We ran hybrid DFT (HSE06) on Co1 Cs2 Se2 [Ibam] (remark: not the ground state) and found that its magnetic moment is 0.60 Bohr magnetons per atom. When C5 Nb2 Si3 [R3m] (ε_[0001] = -1%, uniaxial) is calculated with DFT-PBEsol, the calculated E_g is 0.00 eV. In the lab, Sb (R-3m) shows a highest zone-centre phonon of 150 cm⁻¹ (at room temperature, by Raman spectroscopy, on crystalline antimony of 99.999% purity). When rhombohedral Sb [R-3m] ((0001)-plane biaxial strain: +2%) is calculated with DFT-PBEsol (remark: without LO-TO splitting), the highest Γ-point phonon frequency is 130 cm-1. We ran PET-MAD-S 1.6 (machine-learned potential) on Hf1 Ir1 Si2 [Pmn2_1] and found that its polycrystalline shear modulus in the Voigt-Reuss-Hill approximation is 63.15 GPa and its Hill Young's modulus E_H is 168.7 GPa. We ran DFT-PBE on Ag1 Cu1 In1 [P3m1] and found that its mean atomic volume is 17.7 Å³/atom. We ran PET-OMat-S (machine-learned potential) on Co2NiAl [C2/m] and found that its polycrystalline shear modulus in the Voigt-Reuss-Hill approximation is 64.19 GPa, its Hill Young's modulus E_H is 170.7 GPa, its Poisson's ratio from the Hill-averaged bulk and shear moduli is 0.330, its longitudinal sound speed in the polycrystalline material is 5.837 km s⁻¹, its transverse acoustic velocity v_T in polycrystalline form is 2.941 km s⁻¹ and its Debye temperature from elastic constants is 436.4 K. When Al2 N1 P1 [P-4m2] is calculated with DFT-PBEsol, the formation energy from the elements is -0.82 eV/atom. We ran DFT-PBEsol on Pb3 Si5 [Pmm2] and found that its formation energy from the elements is 0.36 eV/atom. We ran revTPSS on B2 IrAl [Pm-3m] (at 2 GPa) (remark: doubtful) and found that its average DOS within approximately ±0.2 eV of the Fermi level is 0.217 states/eV per atom. We ran DFT (LDA) on Bi1 Ga1 In2 O6 [R3] and found that its CBM effective mass is 0.57 mₑ. When Mo1 Sb1 [P-6m2] is calculated with PET-MAD-S 1.6 (machine-learned potential), the mean atomic volume is 19.7 Å³/atom. We ran PET-MAD-S 1.6 (machine-learned potential) on GaAl [Cm] (+4.5% shear strain between [001] and [010]) and found that its total energy per atom referenced to zero strain is 1.527 meV per atom and its shear stress τ is 0.638 GPa. We ran r2SCAN+D3(BJ) on ordered Sn0.5Ge0.5S0.5Se1.5 [P3m1] (ε_[1-100] = -1%, uniaxial) and found that its calculated minimum direct band gap is 0.788 eV. We ran PET-MAD-S 1.6 (machine-learned potential) on Al2 B2 N3 Sb1 [Amm2] (at a pressure of 4 GPa) (remark: doubtful: it relaxed to a cell whose proportions differ from the given one's by over 8%) and found that its mean atomic volume is 13.8 Å³/atom. When CoCu3 [Pmmm] (+3% biaxial strain in the (001) plane) is calculated with DFT-PBEsol, the a is 2.528 Å, the cell length b is 3.707 Å, the c is 4.928 Å, the ρ is 8.973 g/cm^3, the average nearest-neighbor distance ⟨d_NN⟩ is 2.449 Å and the shortest bond length from Cu to its first coordination sphere is 2.434 Å. We ran PBE+D3(BJ) on 2H-WSe2 (-2.25% equibiaxial strain in (0001), other strain components zero) and found that its total energy per atom referenced to zero strain is 16.02 meV per atom and its average in-plane normal stress (+ tensile, − compressive) is -5.940 GPa. In experiments on unstrained O6 Pb1 V2 (Pnma), the density is 5.88 g/cm³. We ran rev-vdW-DF2 on O6 Pb1 V2 [C2/m] ((001)-plane biaxial strain: +1.5%) and found that its a is 15.93 Å, its cell length b is 3.725 Å, its c is 9.418 Å, its ρ is 5.118 g/cm^3, its average nearest-neighbor distance ⟨d_NN⟩ is 1.808 Å and its shortest bond length from V to its first coordination sphere is 1.646 Å. As measured, Cu (Fm-3m) has a C44 of 75.4 GPa (fcc), a Poisson's ratio of 0.35 (fcc), a longitudinal speed of sound of 4800 m/s (ultrasound), a transverse speed of sound of 2.27 km/s (approximate) and a Debye temperature of 344 K (fcc). We ran optB88-vdW on fcc Cu and found that its c44 is 70.23 GPa, its Poisson's ratio from the Hill-averaged bulk and shear moduli is 0.349, its longitudinal sound speed in the polycrystalline material is 4.808 km s⁻¹, its transverse acoustic velocity v_T in polycrystalline form is 2.317 km s⁻¹ and its Debye temperature from elastic constants is 336.7 K. We ran DFT-PBEsol on Ga2Al3As5 [R3m] (remark: doubtful) and found that its mean electronic dielectric constant ε_∞ is 11.13 and its directionally averaged long-wavelength refractive index is 3.337. When FeAsS [P21/c] (+2.25% shear strain between [100] and [010]) is calculated with DFT-PBEsol, the total energy per atom referenced to zero strain is 3.106 meV per atom and the shear stress τ is 3.184 GPa. When N2 O1 Ti2 [Cmc2_1] is calculated with HSEsol, the calculated E_g is 3.13 eV. When Mo1 Si4 Zr1 [P2] ((010)-plane biaxial strain: +0.8%) is calculated with DFT (r2SCAN), the average DOS within approximately ±0.4 eV of the Fermi level is 0.261 states/eV per atom, the total energy per atom referenced to zero strain is 2.143 meV per atom and the average in-plane normal stress (+ tensile, − compressive) is 2.864 GPa. We ran DFT-PBEsol on Fe2 Ni1 Pt1 [Pmmm] ((010)-plane biaxial strain: +1.5%) and found that its a is 2.649 Å, its cell length b is 3.558 Å, its c is 5.225 Å, its ρ is 12.32 g/cm^3, its average nearest-neighbor distance ⟨d_NN⟩ is 2.497 Å and its shortest bond length from Pt to its first coordination sphere is 2.613 Å. When Li2TaNbO6 [C2/c] is calculated with hybrid DFT (HSE06), the calculated E_g is 5.31 eV. When Pt2 Sn1 Zn1 [F-43m] (at a pressure of 4 GPa) is calculated with DFT-PBEsol, the average DOS within approximately ±0.2 eV of the Fermi level is 0.482 states/eV per atom and the avg. Fermi velocity v_F is 7.024 10⁵ m/s. We ran RPBE on a 2D sheet of Mo1 Se1 Te1 (under an in-plane biaxial strain of +1.5%) and found that its calculated E_g is 0.00 eV. We ran DFT (r2SCAN) on marcasite-type OsP2 (under uniaxial strain of +1.6% in the [010] direction, other dimensions fixed) (remark: without LO-TO splitting) and found that its highest Γ-point phonon frequency is 522 cm-1. When Fe1 Mn1 Pt2 [I-4m2] is calculated with DFT-PBEsol (remark: not the ground state), the mean atomic volume is 13.9 Å³/atom. We ran DFT-PBEsol on hexagonal La2O3 [P-3m1] (+0.75% biaxial strain in the (0001) plane) and found that its (0001) out-of-plane strain is -0.976 %. When Cr4 Mg1 O8 [F-43m] is calculated with DFT-PBE (remark: doubtful), the formation energy from the elements is -2.01 eV/atom. We ran PBE+D2 on Ge1 N2 Sr1 [P4/nmm] and found that its formation energy from the elements is -0.56 eV/atom. We ran DFT-PBEsol on TaNbP2 [Imm2] and found that its polycrystalline shear modulus in the Voigt-Reuss-Hill approximation is 119.9 GPa, its Hill Young's modulus E_H is 302.4 GPa, its Poisson's ratio from the Hill-averaged bulk and shear moduli is 0.262, its longitudinal sound speed in the polycrystalline material is 6.426 km s⁻¹, its transverse acoustic velocity v_T in polycrystalline form is 3.651 km s⁻¹ and its Debye temperature from elastic constants is 484.6 K.